Calculated properties

## C2 Nb1 Zr1 in P4/mmm
GGA-PBE results
volume: 12.1 Å³ per atom

## Cu1 H2 In1 O2 in P-4m2
BLYP results
volume: 11.9 Å³ per atom

## Ge2 In1 Sb1 Te5 in P3m1, +0.8% uniaxial deformation along [1-100]
r²SCAN+rVV10 results
volume: 29.8 Å³ per atom

## Al4 Ba1 in I4/mmm, +1.5% uniaxial deformation along [001]
PET-OMat-S (machine-learned potential) results
volume: 23.9 Å³ per atom

## wurtzite lithium fluoride in P63mc
GGA-PBEsol results
volume: 10.0 Å³ per atom
lab value: LiF (Fm-3m): volume 8.17 Å³/atom (diffraction)

## Cu1 Lu1 Sn1 in P63mc, (10-10) biaxial strain, ε = +0.8%
GGA-PBEsol results
volume: 20.1 Å³ per atom

## fluorite-type PtGa2
MS2 results
volume: 17.1 Å³ per atom
lab value: volume 17.21 Å³/atom (diffraction)

## GaAlN2 in R-3m, -1% biaxial strain in the (0001) plane
GGA-PBEsol results
volume: 8.7 Å³ per atom

## anatase-type ZrO2 in I41/amd, +1% uniaxial strain along [001]
rigid-ion Morse (force field) results
volume: 14.3 Å³ per atom
lab value: unstrained ZrO2 (P21/c): volume 11.74 Å³/atom (diffraction)

## norsethite BaMgC2O6 in R-3m
PBEsol+D3(BJ) results
volume: 11.9 Å³ per atom
lab value: volume 12.21 Å³/atom (diffraction)

## AuCu3-type MgPd3
LDA results
volume: 14.5 Å³ per atom

## Li1 Nb2 O4 in Fd-3m
GGA-PBEsol results
volume: 11.0 Å³ per atom